Simulation summary

With DFT-PBEsol, we obtain for Co$_7$Rh$_3$ (P3m1) (ε$_{biax}$ = -2% in the (0001) plane) a volume of 11 Å³/atom.
With rev-vdW-DF2, we obtain for GaB$_5$N$_6$ (P$\bar{6}$2m) ((11$\bar{2}$0) plane strained biaxially by -2.4%, remaining dimensions unchanged) a hole mass (harmonic mean over directions) of 0.949 m_e, an energy relative to the unstrained cell of 14.81 meV/atom and a mean in-plane stress, positive in tension of -10.44 GPa.
Calculations on SnAg$_2$Au (Ama2) with DFT-PBEsol yield a volume of 18 Å³/atom.
Calculations on cubic cesium antimonide with mBJ yield a hole mass (harmonic mean over directions) of 0.976 m_e.
With DFT-PBE, we obtain for wurtzite copper(I) chloride (P6$_3$mc) (remark: without LO-TO splitting) a top optical phonon of 247 cm-1. Experimentally, CuCl (F-43m) has a highest zone-centre phonon of 173 cm⁻¹ (single crystal, 80 K, Raman).
Calculations on SnAlNiMn (F$\bar{4}$3m) with PET-OMat-S (machine-learned potential) yield a volume of 16 Å³/atom.
Calculations on Fe$_2$Se$_3$O$_9$ (P6$_3$/m) (+3% strain applied along the [0001] axis) with DFT-PBEsol (remark: not the ground state) yield a volume of 14 Å³/atom. Experiment gives unstrained Fe2Se3O9 (P63/m) a volume of 14.04 Å³/atom (293 K, diffraction).
Calculations on LaAlO$_3$ (LAO) (P3m1) with DFT-PBEsol yield a hole mass (harmonic mean over directions) of 4.707 m_e.